Simulation summary

At the DFT (r2SCAN) level, gallium niobium fluoride (GaNb2F11) (Ibam) shows an electron effective mass of 4.00 m_e.

According to r2SCAN+rVV10, barium strontium calcium selenide (Ba2SrCaSe4) (P2/m) has a DOS effective mass md* of the conduction band of 0.65 m_e, a 300 K effective density of conduction-band states NC of 1.3e+19 per cm³, an energy separation to the next conduction band of 0.05 eV, an effective mass (holes) of 0.84 m_e, a density of states effective mass of holes of 1.0 m_e and a valence band effective density of states Nv at room temperature of 2.5e+19 per cm³.

At the r2SCAN with spin–orbit coupling level, C5H10Cl2O2 (Cc) shows a spin-orbit-induced spin splitting in the valence band of 0.00 meV and a spin splitting of the conduction band of 1 meV.

According to r2SCAN+rVV10, LaSnBi (Cmcm) has a C_abs/V of a small sphere in water (400–700 nm) of 17 μm²/μm³ and a C_abs/V of a small sphere in water (700–1350 nm) of 5.6 μm²/μm³.

According to DFT (r2SCAN), plutonium fluoride (Pu2F5) (C2/c) has an elastic tensor component C11 of 163 GPa, an elastic tensor component C12 of 60.1 GPa, an elastic tensor component C13 of 73.6 GPa, an elastic tensor component C22 of 116 GPa, an elastic tensor component C23 of 67.5 GPa and an elastic tensor component C33 of 149 GPa.

According to DFT (r2SCAN), MgNiIrIn intermetallic (F-43m) has an unscreened Drude plasma energy of 4.35 eV, a lowest plasmon excitation energy of 14.40 eV, a quasi-static Q_LSPR (−ε1/ε2) at 633 nm of 0.39, a fraction of incident sunlight absorbed by an opaque specimen of 37 %, a luminous transmittance of a 10 nm thick film of 31 % and a mean interband ε″ (800–2500 nm) of 40.

At the DFT (r2SCAN) level, AuAsF6 (C2/c) shows a 2p orbital population per F atom (occupied states) of 5.5 and a barycentre of the filled part of the F 2p band referenced to the valence band edge Ev of -4.70 eV.

According to DFT (r2SCAN), ScZrCu10 intermetallic (Pmmm) has an average QTAIM charge of Sc of 1.65 e, an average QTAIM charge of Zr of 1.66 e and an average QTAIM charge of Cu of -0.33 e.

At the r2SCAN+U shifted to the HSE06 gap level, NiV5(PO4)6 (P1) shows a long-wavelength refractive index of 2.20, an optical permittivity ε_opt of 4.85, a n(589 nm) of 1.96, a Δn(λ → ∞) of 0.632, a Δn(589 nm) of 0.392 and an E_onset (direct absorption, α = 1/μm) of 0.68 eV.

At the r2SCAN+rVV10 level, C18H17N3O (P21/m) shows an oxygen electric field gradient (Vzz) of -13.4 ×10²¹ V/m², an oxygen electric field gradient (EFG) asymmetry parameter of 0.60, a magnitude of the O quadrupole coupling constant of 8.30 MHz and a position of the highest-frequency peak in the oxygen NQR spectrum of 2.34 MHz.

According to DFT (r2SCAN), barium ruthenium boride (Ba2Ru3B5) (C2) has an unscreened Drude plasma energy of 2.52 eV, a minimum unscreened plasma energy over polarizations of 1.77 eV, a lowest plasmon excitation energy of 12.24 eV, a fraction of incident sunlight absorbed by an opaque specimen of 54 %, a luminous transmittance of a 10 nm thick film of 30 % and an energy width ΔE of the hyperbolic window of 0.00 eV.

At the DFT (r2SCAN) level, lead chromate (P21/c) shows a bulk modulus B of 48 GPa. Experiment gives it a bulk modulus of 57 GPa (powder, 295 K, X-ray diffraction in a diamond cell).

According to DFT (r2SCAN), Ni3Cu intermetallic (P63/mmc) has an elastic tensor component C11 of 337 GPa, an elastic tensor component C12 of 168 GPa, an elastic tensor component C13 of 114 GPa, an elastic tensor component C33 of 377 GPa and an elastic tensor component C44 of 62.9 GPa.

At the DFT (r2SCAN) level, V5In intermetallic (Cmmm) shows a maximum integrated spin magnetization within an atomic sphere of 1.66 μB.

According to r2SCAN+rVV10, NbSe2ICl (P-1) has a magnitude of the I quadrupole coupling constant of 692 MHz, a position of the highest-frequency peak in the iodine NQR spectrum of 193 MHz, a chlorine electric field gradient (Vzz) of 11.8 ×10²¹ V/m², a chlorine electric field gradient (EFG) asymmetry parameter of 0.85, a magnitude of the Cl quadrupole coupling constant of 23.3 MHz and a position of the highest-frequency peak in the chlorine NQR spectrum of 13.0 MHz.

At the DFT (r2SCAN) level, strontium palladium oxide (Sr3Pd16O32) (P-1) shows a volume per atom of 12.0 A^3/atom.

According to r2SCAN+rVV10, C20H22Br2N2O2 (P-1) has a bulk modulus B of 15 GPa.

At the r2SCAN with spin–orbit coupling level, CsBaAsS4 (Pnma) shows a SOC-corrected r2SCAN band gap of 2.01 eV. In the lab, it shows a band gap of 2.91 eV (orthorhombic, TlEuPS4 type, powder, 300 K, UV-vis diffuse reflectance).

According to DFT (r2SCAN), LaRhAg2 intermetallic (I4/mmm) has an average QTAIM charge of La of 1.37 e, an average QTAIM charge of Rh of -0.84 e and an average QTAIM charge of Ag of -0.26 e.

According to r2SCAN+rVV10, NbV3Se2S6 (Pmm2) has a niobium electric field gradient (Vzz) of -10.5 ×10²¹ V/m², a niobium electric field gradient (EFG) asymmetry parameter of 0.15, a magnitude of the Nb quadrupole coupling constant of 81.5 MHz, a position of the highest-frequency peak in the niobium NQR spectrum of 13.5 MHz, a selenium electric field gradient (Vzz) of -9.93 ×10²¹ V/m² and a selenium electric field gradient (EFG) asymmetry parameter of 0.01.

At the r2SCAN+rVV10 level, tantalum niobium vanadium selenide (TaNb2VSe8) (R3m) shows a V–Se nearest-neighbor distance of 2.52 Å, a Ta–Se nearest-neighbor distance of 2.59 Å and a Nb–Se nearest-neighbor distance of 2.60 Å.

According to DFT (r2SCAN), Ti2Mn4Ga3 intermetallic (C2/m) has a G-modulus of 59.2 GPa, a Young's modulus of 146 GPa, a negative ratio of transverse to axial strain of 0.23, a ρ_calc of 6.48 g/cm³, a bulk modulus of 90.7 GPa and an elastic anisotropy (universal index) of 1.8.

At the hybrid DFT (HSE06) level, potassium scandium tin oxide (K2Sc2SnO6) (C2/m) shows a calculated Eg of 5.32 eV.

At the r2SCAN with spin–orbit coupling level, Nb3Cr2Mn7 intermetallic (R-3m) shows a magnetic anisotropy constant K of -1.33 MJ/m³, a magnetic anisotropy ΔE of -0.16 meV per magnetic atom and a spin magnetization μ₀M of 0.57 T.